crystal; symmetry; case; theory; remark; result; experiment
V5LaP3; Cmcm; -; PBE; -; largest single-site spin moment (m_max) 0.000 Bohr magnetons; -
WSiGe; P3212; +1.5% uniaxial strain along [0001], other dimensions held; PBEsol; -; "strain-induced change in total energy 3.757 meV/atom; uniaxial stress σ (positive in tension) 5.567 GPa"; -
Pt3NiSi4; Pm; +2.4% biaxial strain parallel to (001), zero out-of-plane strain; PBE; -; theoretical band gap 0.0 eV; -
TaScBa2O6; P4/mmm; -3.6% biaxial strain parallel to (001), zero out-of-plane strain; r2SCAN; -; total (electronic + ionic) dielectric constant 42; -
Nb2SSe3; P3m1; -; PBE+D3(BJ); -; "unit-cell parameter a 3.391 angstrom; lattice parameter c 12.00 angstrom; density ρ 6.317 g/cc; average nearest-neighbor distance ⟨dNN⟩ 2.548 angstrom"; -
Al2PAs; P3m1; -2% biaxial strain in the (0001) plane; r2SCAN; without LO-TO splitting; ω_max(Γ) 480 cm^-1; -
Sn8CuAu; C222; -1% [100] uniaxial strain; optB88-vdW; -; "strain-induced change in total energy 0.428 meV/atom; uniaxial stress σ (positive in tension) -0.570 GPa"; -
K3NaTe2O6; P-3; -; PBE; -; theoretical smallest valence-to-conduction band gap at the same k-point 3.797 eV; -
CdCaAsI; Pmm2; -; PBEsol; doubtful: it includes the strain energy of another functional's geometry; ΔHf -0.7 eV atom⁻¹; -
GeSi3C3Sn; Cm; -; PET-OMat-S (machine-learned potential); -; cell volume per atom 14 Å^3/atom; -
ordered Hf0.5Zr0.25Ti0.25O2; Pm; biaxial ε∥ = -0.8%, (001) plane; PET-MAD-S 1.6 (machine-learned potential); -; cell volume per atom 11 Å^3/atom; -
Ir7PtGe7Si; Cm; -; PBEsol; -; ΔHf -0.4 eV atom⁻¹; -
FeMgPbH6; F-43m; -; PBE; -; theoretical band gap 0.8 eV; -
TiLaO2S; P4/mmm; -; PBEsol; -; ΔHf -2.6 eV atom⁻¹; -
2H-SiC; P63mc; -1% [1-100] uniaxial strain; MEAM (force field); -; cell volume per atom 10 Å^3/atom; unstrained SiC (P63mc): volume = 10.34 Å³/atom (diffraction)
AuIrTi6; Pm-3; +3% [001] uniaxial strain; PBEsol; -; "electronic density of states near the Fermi level (within about 0.2 eV) 1.235 states/eV per atom; strain-induced change in total energy 6.970 meV/atom; uniaxial stress σ (positive in tension) 5.261 GPa"; -